Simulation summary

InCrGaF6 in C2 by PET-OMat-S (machine-learned potential) (remark: without LO-TO splitting) => top zone-centre optical mode 475 cm-1
C3H5N9 in P-1, at 3 GPa by r2SCAN+D3(BJ) => CBM effective mass 1.77 mₑ
Ca2CrO3Cl in P4/nmm by rVV10 (remark: doubtful) => CBM effective mass 0.90 mₑ
Al5GaP5As in P1, #1 by DFT-PBEsol => mean atomic volume 20.8 Å³/atom
MgLaIrGe2 in I-4m2, #119 by DFT (LDA) => average DOS within approximately ±0.2 eV of the Fermi level 0.490 states/eV per atom
KErS2 in P63/mmc, #194 by CHGNet 0.3.0 (machine-learned potential) => mean atomic volume 25.9 Å³/atom; vs measured: KErS2 (R-3m): volume = 25.17 Å³/atom (296 K, diffraction)
Ba2LuBiO6 in C2/m, #12 by DFT-PBEsol (remark: without LO-TO splitting) => top zone-centre optical mode 663 cm-1
Zr2PdNiCu2In2 in P-4m2, #115 by PET-OMat-S (machine-learned potential) => incompressibility 126 GPa